tetragonal K2BaIrO4 (I-4m2), (001) in-plane biaxial strain of +2% / r2SCAN / total magnetic moment per atom: 0.00 Bohr magnetons per atom
monoclinic FeS2I (C2/m) / GAM / total magnetic moment per atom: 0.00 Bohr magnetons per atom
tetragonal FeNiLi2 (P4mm) / PBEsol+SOC / total magnetic moment per atom: 0.67 Bohr magnetons per atom
cubic Ni7Mg (Fm-3m) / PBEsol+SOC / total magnetic moment per atom: 0.37 Bohr magnetons per atom
hexagonal MnNi5 (P-62m) / HLE17 / total magnetic moment per atom: 1.08 Bohr magnetons per atom
Fe2CoAlC (P4/mmm), at 6 GPa / rev-vdW-DF2+SOC / total magnetic moment per atom: 0.12 Bohr magnetons per atom
tetragonal MgMnCoPt (P-42m), (100) in-plane biaxial strain of +2% / r²SCAN+rVV10 / total magnetic moment per atom: 1.32 Bohr magnetons per atom
PtAu2Fe4 (Cmmm) / PBEsol / total magnetic moment per atom: 1.62 Bohr magnetons per atom
tetragonal LaNiCoSn2 (P4/nmm) / PBEsol / total magnetic moment per atom: 0.10 Bohr magnetons per atom
triclinic NaMnO2 (P-1), at the lattice parameters of AgMnO2 / r2SCAN / total magnetic moment per atom: 0.00 Bohr magnetons per atom
tetragonal CoAu5 (P4/mmm) / rev-vdW-DF2+SOC / total magnetic moment per atom: 0.29 Bohr magnetons per atom
CrB-type MnB, (010) in-plane biaxial strain of -1.6% / LDA (remark: doubtful: the pseudopotential, basis or grid may have caused an error) / total magnetic moment per atom: 0.85 Bohr magnetons per atom; vs experiment: unstrained MnB (Cmcm): saturation moment per atom 0.77 μB (10 K, vibrating-sample magnetometry)
hexagonal Mo3Co2Ni (P-6m2) / WC / total magnetic moment per atom: 0.16 Bohr magnetons per atom
orthorhombic AgMnSnSe4 (Imma) / PBEsol / total magnetic moment per atom: 0.37 Bohr magnetons per atom
tetragonal Mn5FeAu2N2 (I4/mmm) / PBEsol / total magnetic moment per atom: 1.79 Bohr magnetons per atom
orthorhombic Mn2SnPb3 (Fmm2) / PBEsol / total magnetic moment per atom: 0.97 Bohr magnetons per atom
orthorhombic RuCo2GeSi2 (Amm2) / HSE06 / total magnetic moment per atom: 0.32 Bohr magnetons per atom
La2TbAg (Imm2) / HSE03 (remark: not the ground state) / total magnetic moment per atom: 1.62 Bohr magnetons per atom
tetragonal CaFeCoSiGe (P4mm) / vdW-DF2 / total magnetic moment per atom: 0.17 Bohr magnetons per atom
LiLuNiGe (F-43m), on the lattice of LiLuNiSi / PBEsol / total magnetic moment per atom: 0.00 Bohr magnetons per atom
trigonal Ta3Mn8Cd (P3m1) / GAM / total magnetic moment per atom: 0.61 Bohr magnetons per atom
tetragonal CrPt6Sn (P4/mmm) / MS1 / total magnetic moment per atom: 0.37 Bohr magnetons per atom
orthorhombic Fe2PdAl2B2 (Cmmm), (001) in-plane biaxial strain of -2.4% / LDA / total magnetic moment per atom: 0.25 Bohr magnetons per atom
tetragonal Y3Fe2Au (P4/mmm) / HSEsol / total magnetic moment per atom: 1.06 Bohr magnetons per atom